First-principles data

| Crystal | Space group | measured | Functional | Remark | Result |
|---|---|---|---|---|---|
| Cd2MgTe3 | Cm, No. 8 | - | LAK | - | hole mass (harmonic mean over directions) 0.314 m_e |
| Hf4Si3GeO16 | P-43m | - | DFT (PBEsol) | doubtful | hole mass (harmonic mean over directions) 2.215 m_e |
| γ-InSe | R3m, No. 160 | hole mass 0.73 m_e (3-layer polytype, in the basal plane, photoluminescence of acceptor levels) | r²SCAN+D3(BJ) | - | hole mass (harmonic mean over directions) 0.221 m_e |
| Zn3CaF8 | Pm-3m, No. 221 | - | PBE+D3(BJ) | - | hole mass (harmonic mean over directions) 2.190 m_e |
| LuSc5Ta2O14 | C2 | - | DFT (PBE) | - | hole mass (harmonic mean over directions) 1.845 m_e |
| Al2YLaO6 | R32, No. 155 | - | DFT (PBEsol) | doubtful | hole mass (harmonic mean over directions) 0.972 m_e |
| ordered InTe0.5Se0.25S0.25 | Pm, No. 6 | - | revPBE+D3(BJ) | - | hole mass (harmonic mean over directions) 0.174 m_e |
| ordered PbSe0.8Te0.2 | R-3m, No. 166 | - | DFT-LDA | doubtful: the gap is so narrow that the bands may be inverted | hole mass (harmonic mean over directions) 0.087 m_e |
| Al3P2As | Imm2, No. 44 | - | DFT (PBE) | - | hole mass (harmonic mean over directions) 0.308 m_e; shear modulus (Hill average) 44.35 GPa; Young's modulus (Hill average) 111.7 GPa |
| ordered Cd0.8Zn0.2Se0.8S0.2 | Cm, No. 8 | - | PW91 | - | hole mass (harmonic mean over directions) 0.193 m_e; energy of mixing from Cd4ZnS5 and Cd4ZnSe5 in the Cm structure 6.154 meV/atom |
| InGaSSe | R3m | - | PBEsol+D3(BJ) | - | hole mass (harmonic mean over directions) 0.179 m_e |
| Nb2Y5LaO14 | C2/m, No. 12 | - | DFT (PBE) | - | hole mass (harmonic mean over directions) 1.962 m_e |